Crystal  Space group  System  Theory  Remark  Volume [Å^3/atom]  expt.
chalcopyrite CuGaSe2  I-42d  -  r2SCAN meta-GGA  -  21.8  volume = 21.76 Å³/atom (293 K, diffraction)
Mo2 Ru1 Ti1  #216  at 9 GPa  N12  -  14.3  -
Ag1 Au2 Co1 In2  #5  -  r2SCAN meta-GGA  not the ground state; doubtful  18.7  -
Cd1 H5 K3  #140  -  GGA-PBEsol  -  18.2  -
Ge2 Hf6 Ni1  #189  -  r2SCAN meta-GGA  -  18.9  -
rock-salt NbC  Fm-3m  +2.25% uniaxial strain along [111]  MEAM (force field)  -  12.0  unstrained NbC (Fm-3m): volume = 11.16 Å³/atom (diffraction)
InAl2P3  P3m1  -  GFN1-xTB (tight binding)  -  23.1  -
ferroelectric lithium tantalate  #161  -  PET-OMat-S (machine-learned potential)  -  10.8  volume = 10.56 Å³/atom (diffraction)
SnTe2 (tin ditelluride)  #164  -  r2SCAN+rVV10  -  30.8  -
Cd2 Te3 Zn1  #156  +1% biaxial strain in the (0001) plane  SevenNet-0 (machine-learned potential)  -  34.4  -
Be1 Se2 Zn1  #26  -  HSE06 hybrid DFT  -  19.9  -
Nb1 Pt1  #10  -  SCAN+rVV10  -  15.7  -